1. Mg$_3$N$_2$ (No. 167), uniaxially strained by -0.5% along [0001]: PET-MAD-S 1.6+D3(BJ) (machine-learned potential) mean lattice thermal conductivity at 300 K 16.19 W/(m K), lattice thermal conductivity across the c axis at 300 K 15.49 W/(m K), lattice thermal conductivity along the c axis at 300 K 17.57 W/(m K), mean lattice thermal conductivity at 300 K with a single isotope of each element 16.86 W/(m K)
2. ZnCd$_2$STe$_2$ (No. 119): PET-OMAD-S+D3(BJ) (machine-learned potential) mean lattice thermal conductivity at 300 K 5.512 W/(m K), lattice thermal conductivity across the c axis at 300 K 6.030 W/(m K), mean lattice thermal conductivity at 300 K with a single isotope of each element 5.644 W/(m K)
3. BTeF (P3m1): rev-vdW-DF2 (remark: doubtful: two programs disagree under rev-vdW-DF2) mean lattice thermal conductivity at 300 K 9.848 W/(m K), lattice thermal conductivity across the c axis at 300 K 14.08 W/(m K), lattice thermal conductivity along the c axis at 300 K 1.380 W/(m K), mean lattice thermal conductivity at 300 K with a single isotope of each element 10.16 W/(m K)
4. wurtzite MgSe (No. 186): GGA-PBEsol mean lattice thermal conductivity at 300 K 16.16 W/(m K), lattice thermal conductivity across the c axis at 300 K 15.28 W/(m K), lattice thermal conductivity along the c axis at 300 K 17.93 W/(m K), mean lattice thermal conductivity at 300 K with a single isotope of each element 17.24 W/(m K)
5. monoclinic WMgO$_4$: PET-OMAD-S (machine-learned potential) mean lattice thermal conductivity at 300 K 6.937 W/(m K), mean lattice thermal conductivity at 300 K with a single isotope of each element 7.000 W/(m K)
6. Bi2O2Se (I4/mmm), at 5 GPa: PET-OMAD-S (machine-learned potential) mean lattice thermal conductivity at 300 K 4.738 W/(m K), lattice thermal conductivity across the c axis at 300 K 5.724 W/(m K), lattice thermal conductivity along the c axis at 300 K 2.765 W/(m K), mean lattice thermal conductivity at 300 K with a single isotope of each element 4.809 W/(m K) [observed: Bi2O2Se (I4/mmm) at ambient pressure: thermal conductivity = 1 W/(m K) (polycrystal, 295 K, measured total); Bi2O2Se (I4/mmm) at ambient pressure: thermal conductivity = 1.74 W/(m K) (single crystal, in the basal plane, 300 K, frequency-domain thermoreflectance), thermal conductivity = 0.92 W/(m K) (single crystal, along c, 300 K, frequency-domain thermoreflectance)]
7. BiRbTe$_2$ (No. 166): PET-OMat-S (machine-learned potential) (remark: doubtful) mean lattice thermal conductivity at 300 K 1.154 W/(m K), lattice thermal conductivity across the c axis at 300 K 1.284 W/(m K), lattice thermal conductivity along the c axis at 300 K 0.893 W/(m K), mean lattice thermal conductivity at 300 K with a single isotope of each element 1.158 W/(m K)
8. ordered Hf$_{0.5}$Zr$_{0.5}$O$_2$ (No. 65): PET-MAD-S 1.6 (machine-learned potential) mean lattice thermal conductivity at 300 K 20.08 W/(m K), mean lattice thermal conductivity at 300 K with a single isotope of each element 20.27 W/(m K)
9. Al$_2$GaScN$_4$ (No. 99), at a pressure of 2 GPa: PET-MAD-S 1.6 (machine-learned potential) mean lattice thermal conductivity at 300 K 8.162 W/(m K), lattice thermal conductivity across the c axis at 300 K 8.471 W/(m K), lattice thermal conductivity along the c axis at 300 K 7.543 W/(m K), mean lattice thermal conductivity at 300 K with a single isotope of each element 8.178 W/(m K)